Calculated properties

Within DFT (PBEsol), cuprostibite (dicopper antimonide) (remark: doubtful: it includes the strain energy of another functional's geometry) is found to have a formation energy of 0.01 eV per atom. Experiment gives it a formation enthalpy of -12 kJ/mol (thermochemical compilation).
Within DFT (PBE), the neutral point defect V_Si (next to 2 Si, 4 Ti and 3 Zr) in Si2TiZr (space group Pmn21) (32-atom cell, from the pure elements) (remark: doubtful: it includes the strain energy of another functional's geometry) is found to have a formation energy E_f of 2.70 eV.
CdHgMg4S8Zn2 (space group Cm) was studied in DFT (PBEsol), where its formation energy equals -1.00 eV per atom.
Within DFT (PBE), a sheet of 3R-WS2 (space group R3m) (4 layers) (remark: doubtful) is found to have an electron affinity χ of 3.90 eV.
Within HSE06 hybrid DFT, the (11-20) surface of Cd3S2Se (space group P3m1) (6.4 Å film) is found to have an electron affinity χ of 3.83 eV.
SSeSn (space group C2/m) was studied in GLLB-SC, where its calculated bandgap equals 1.43 eV. Measurements on SSeSn (alloy, P-3m1) find a band gap of 1.59 eV (nanostructure, diffuse reflectance).
the wurtzite cadmium(II) sulfide(10-10) surface (10.7 Å film) was studied in PBE0@PBE, where its electron affinity χ equals 3.88 eV. In experiments on CdS (P63mc), the electron affinity is 4.5 eV (n-type).
gallium bismuthide (GaBi) (space group P4/nmm) was studied in DFT-LDA, where its mean atomic volume equals 25.8 Å^3/atom.
N substituting for As (next to 3 Ga and 1 In) in InGaAs2 (space group P3m1) (1 in 18) was studied in DFT (PBE), where its lattice parameter a equals 4.163 Å, its c lattice constant equals 6.886 Å, its ⟨dNN⟩ (dopant site, 4-fold coordination) equals 2.169 Å and its change in cell volume per atom equals -3.308 %.
Within DFT (PBEsol), the AgCuNiSn(1 0 0) surface (space group Pmn21) (6.5 Å film) is found to have a density of states within about 0.2 eV of the Fermi energy of 0.547 states/eV per atom.
the strontium dicarbide-I(1 1 0) surface (11.6 Å film) was studied in HSE06@PBE, where its E_vac − E_VBM equals 5.53 eV.
Within r2SCAN+D3(BJ)-ATM, the CNTi2(11-20) surface (space group R-3m) (6.0 Å film) is found to have a specific surface energy of 3.68 J/m2.